1. LaCuS2 in P3m1, no. 156, at 2 GPa: HSE06 calculated smallest direct gap 2.847 eV
2. Rb3NbO4 in I4/mmm, no. 139: optB88-vdW calculated smallest direct gap 0.159 eV
3. ScAl3N4 in Amm2, no. 38, -2.4% uniaxial strain along [010]: DD-r²SCANH calculated smallest direct gap 5.006 eV
4. RbBiSTe in R3m, no. 160: HSE06 calculated smallest direct gap 2.075 eV
5. MgAl2GeN4 in I-42m, +3% biaxial strain in the (100) plane: TASK calculated smallest direct gap 4.431 eV
6. NaBiTe2 in R3m, no. 160: vdW-DF3-opt2 calculated smallest direct gap 1.315 eV
7. MgGeN2 in R-3m, no. 166, -1% biaxial strain in the (10-10) plane: r²SCANh calculated smallest direct gap 4.349 eV; vs experimental value: MgGeN2 (Pna21): band gap = 4.28 eV (film, optical transmittance)
8. Ga2AlSbAs2 in Cm, no. 8: GW (G0W0@r²SCAN) calculated smallest direct gap 1.625 eV
9. Al5As3Sb2 in Imm2: HISS+SOC calculated smallest direct gap 1.573 eV
10. AcScF6 in R-3m, no. 166, at 8 GPa: r²SCAN0 calculated smallest direct gap 10.31 eV
11. InGaAl2Sb2As2 in Cm, +3.6% uniaxial strain along [010]: GLLB-SC calculated smallest direct gap 0.709 eV
12. BaPdH6 in R-3m, no. 166, on the lattice of SrPdH6: DD-r²SCANH calculated smallest direct gap 3.451 eV
13. Ba2HgTe2F2 in P-4m2, no. 115: PBE0 calculated smallest direct gap 2.555 eV, shear modulus (Hill average) 19.79 GPa, Young's modulus (Hill average) 51.09 GPa, elastic constant C11 79.18 GPa, elastic constant C12 21.83 GPa, elastic constant C13 31.55 GPa
14. Na2CdOTe in P4/mmm, no. 123: GW (G0W0@r²SCAN) (remark: doubtful) calculated smallest direct gap 0.795 eV, median energy of the optical transitions 4.979 eV
15. K4AuI2Cl in P2/m, no. 10: HISS calculated smallest direct gap 3.812 eV
16. Pb4SnSe3Te2 in R3m, no. 160: LC-ωPBE calculated smallest direct gap 4.173 eV